A thin film exposing the (100) face of GeSiW (≈8-Å-thick layer) was studied in PBE, where its work function equals 4.9 eV.
A thin film exposing the (110) face of AuPd (approximately 10 Å thick, {100} in cubic notation, with platinum replacing the outermost gold) was studied in PBE, where its density of states within about 0.2 eV of the Fermi level equals 1.435 states/eV per atom.
A nanosheet of alpha-molybdenum trioxide [Pnma, #62] (1L) was studied in vdW-DF-C09, where its ionization energy equals 8.4 eV. Measurements on MoO3 (Pnma) find an ionisation energy of 9.5 eV.
Within PBEsol, N_i⁰ in hexagonal Mo3N4W [P-6m2, #187] (calculated in a cell of 32 atoms) is found to have a density of states within about 0.4 eV of the Fermi level of 0.359 states/eV per atom.
monoclinic Al2AsGa2P3 [Pm, #6] was studied in PBEsol, where its mean distance from Ga to its 4 nearest neighbours equals 2.383 Å.
Within SevenNet-l3i5 (machine-learned potential), a neutral Zn vacancy in MgZnSiO4 [I212121] (28-atom cell, from the pure elements) is found to have a formation energy of 6.3 eV.
As_S in tetragonal Cs2Na2STe [P4mm, #99] (substitution level 1/4) was studied in PET-OMat-S (machine-learned potential), where its substitution energy equals 2.5 eV.
tetragonal LaPb2Sn [P4/mmm, #123] was studied in MACE-MPA-0 (machine-learned potential), where its transverse speed of sound in a polycrystal equals 1.483 km/s and its elastic Debye temperature equals 159.9 K.
Within PBE+D3, monoclinic Cl2Se16Sn9 [C2/m, #12] (near configuration) (remark: doubtful: it includes the strain energy of another functional's geometry) is found to have an interaction energy of the pair (negative for attraction) of 0.048 eV.
Within SevenNet-0 (machine-learned potential), Mo2Fe [Fmmm] is found to have a volume of 14 Å³/atom.
Within vdW-DF2, monoclinic GaInO14Sc2Si4 [C2, #5] is found to have a calculated band gap of 3.8 eV.
rhombohedral Au4Cu(10-11) surface [R-3m, #166] (5.0 Å slab) was studied in PBE, where its calculated band gap equals 0.0 eV.
rhombohedral Al3InO6 [R3, #146] was studied in SCAN, where its calculated widest gap near the Fermi level equals 4.393 eV and its calculated gap between filled and empty levels equals 4.393 eV.
A neutral Al vacancy (5-fold site) in Al2O3 [R3m] (35-atom cell, O-rich) was studied in PBEsol, where its formation energy equals 3.8 eV.
Within PBE+D3(BJ), a sheet of MoPBr [R3m] (4 layers) is found to have a cleavage energy of 1.1 J/m2.
c-boron arsenide was studied in r2SCAN+D3(BJ), where its calculated smallest direct gap equals 3.451 eV. Experimentally, it has a smallest direct gap of 4.12 eV (zinc blende, 300 K, spectroscopic ellipsometry).